First-principles data

Crystal	Symmetry	System	Theory	Atomic volume [Å³/atom]	experimental value
monoclinic Zr₆CN₅	P2/m, #10	+2.4% uniaxial strain along [100]	DFT (PBEsol)	12.1	-
orthorhombic ScZrTaV	Pmm2, #25	-	DFT (PBE)	19.2	-
orthorhombic In₃Sb	Pmm2, #25	-3.6% biaxial strain in the (100) plane	DFT (PBE)	27.0	-
orthorhombic CoFePt₂Ni₄	Pmmm, #47	-	DFT (LDA)	11.5	-
NiAs-type MoN	P63/mmc	-	vdW-DF-cx	9.9	MoN (P63mc): volume = 10.01 Å³/atom (diffraction)
K4ZnPAs	R3m	-	DFT (PBE)	36.2	-
orthorhombic tungsten ditelluride	-	+2% uniaxial strain along [010]	PBE+D3(BJ)	24.9	-
trigonal GePbCSn	P3m1, #156	-	DFT (PBE)	23.1	-
WSiGeO6	P2	-	DFT (LDA)	15.5	-
orthorhombic Rb₂TaNbO₆	Pmm2, #25	at 5 GPa	DFT (PBEsol)	12.8	-
monoclinic Mg₂SnGeO₄	Cm, #8	-	DFT (PBEsol)	12.8	-
spinel magnesium orthogermanate	-	-	AM05	10.2	volume = 10.01 Å³/atom (diffraction)
SbI3	P63	-	revTPSS	46.3	SbI3 (R-3): volume = 42.20 Å³/atom (diffraction)
BN	P-6m2	-	DFT (LDA)	8.5	BN (F-43m): volume = 5.91 Å³/atom (diffraction)
monoclinic RuRhCo₂	P2/m, #10	-	MACE-MPA-0 (machine-learned potential)	13.1	-
lonsdaleite (carbon)	-	-	CHGNet 0.3.0 (machine-learned potential)	5.7	volume = 5.66 Å³/atom (diffraction)
B1 hafnium nitride	-	-	DFT (PBE)	11.8	volume = 11.53 Å³/atom (diffraction)
InGaSeTe	P3m1	-	PBE+D3(BJ)	29.7	-
HfTiO4	P-3m1	-	SevenNet-0 (machine-learned potential)	27.4	-
Al8N5P3	P3m1	-	DFT (r2SCAN)	13.6	-
HgS	P63/mmc	-	MACE-MPA-0 (machine-learned potential)	22.0	HgS (F-43m): volume = 25.05 Å³/atom (diffraction)
α-LiFeO2-type lithium indium oxide	-	-	PET-OMAD-S (machine-learned potential)	10.9	-
trigonal InGaSb₂	P3m1, #156	at 1 GPa	DFT (PBE)	32.5	-
tetragonal Ni₆GaSi	P4/mmm, #123	+2% uniaxial strain along [110]	SevenNet-l3i5 (machine-learned potential)	11.2	-
IrCoGeSi	P21	-	PET-OMat-S (machine-learned potential)	13.3	-
monoclinic PdNiGeSi	P2₁/m, #11	-	PET-OMat-S (machine-learned potential)	14.5	-
rhombohedral PdIn	R-3m, #166	-	r2SCAN+rVV10	17.9	-
hexagonal Cd₂AsI	P-6m2, #187	at 1 GPa	DFT (PBEsol)	25.6	-
TiNbC2	R-3m	-	SevenNet-l3i5 (machine-learned potential)	10.8	-
hexagonal TaAl	P-6m2, #187	-	DFT (PBE)	17.3	-
CuPt-type InGaP₂	-	at 1 GPa	DFT (PBEsol)	22.4	-
tetragonal Sr₃ZrTi₂O₉	P4/mmm, #123	+2% biaxial strain in the (110) plane	MACE-MPA-0 (machine-learned potential)	13.5	-